First-principles data

[r²SCAN+rVV10] Hf2CuGa3 (Cm): G-modulus = 75 GPa, Young's modulus of elasticity = 191 GPa
[HSE06] Sc4Te5S (C2/m): computed E_gap = 0.00 eV
[r2SCAN] TiFeCo4Si2 (P4/mmm): volume = 11.3 Å3/atom
[r²SCAN+rVV10] ilmenite zinc metastannate: computed minimum direct band gap = 2.25 eV [experimental value: optical gap 3.7 eV (at an unstated temperature, by optical absorption)]
[r2SCAN] BaTi3Nb4O17 (Cmcm), interstitial Li: V(host + one Li atom) − V(host) = -2.1 Å³, change in total cell magnetisation on addition of one lithium atom = 0.97 μB
[r2SCAN] Pr3TlN (Pm-3m): G-modulus = 53 GPa, Young's modulus of elasticity = 130 GPa
[r2SCAN] CuCd2GaSe4 (I-42m): G-modulus = 21 GPa, Young's modulus of elasticity = 56 GPa
[r2SCAN] Nb3W2B6 (Cmmm): magnetization M = 0.00 Bohr magnetons per atom
[r2SCAN] Hf2Ti3C4 (C2/m), face: (3 1 -2), rich: C: minimum surface energy among (31−2) terminations at the C-rich end of the chemical potential range = 1.88 J/m², (31−2) work function (most stable termination, C-rich limit) = 3.62 eV
[r²SCAN+rVV10, without spin-orbit coupling, averaged at 300 K, over all directions] Gd2Zr2O7 (Fd-3m): direction-averaged hole mass = 1.56 m_0
[an optimally tuned hybrid with spin-orbit coupling] MgAl2GeN4 (Pmn21): computed E_gap = 5.54 eV
[r²SCAN+rVV10] Cu3Ag4 (I4/mmm): computed E_gap = 0.00 eV
[HSEsol] MgCd16Zn7Se16S8 (Pm): magnetization M = 0.00 Bohr magnetons per atom
[r2SCAN] CaAgBi (P63mc): magnetization M = 0.00 Bohr magnetons per atom
[r²SCAN+rVV10] ZrRuH3 (Pm-3m), (110) surface: workfunction = 3.70 eV
[r2SCAN] LaNi4Pt (F-43m), (1 0 0) surface (remark: on (100), O next to La, H to La and Ni): activation barrier Ea for H2O(ads) dissociation calculated with the r2SCAN functional = 0.22 eV, H2O dissociation TS energy (r2SCAN) = -0.766 eV
[r²SCAN+rVV10] La4Zn3Bi8 (I-42m): incompressibility = 55 GPa
[HSE06] LaSb3O9 (Cmcm): E_f = -1.85 eV per atom
[HSE06] Mg3Nb6O11 (P-3m1): E_f = -2.56 eV per atom
[r²SCANh] Lu15ScO16Se8 (Cm): magnetization M = 0.00 Bohr magnetons per atom
[PBEsol] DyPd2As2 (I4/mmm): E_f = -0.81 eV per atom
[HSE06] LaBO3 (lanthanum borate) (Pnma): computed E_gap = 6.67 eV
[r2SCAN] TaV2C2 (R-3m), iridium dissolved at low concentration: ΔH_sol(Ir) = 0.67 eV, enthalpy of solution of Ir at saturation = 1.94 eV, misfit volume of Ir = 10.9 Å³
[r2SCAN] NiPdTe (P21/m): crystal density = 9.71 g/cc, atomisation energy per atom = 3.84 eV per atom, density of states at the Fermi level = 0.701 per eV per atom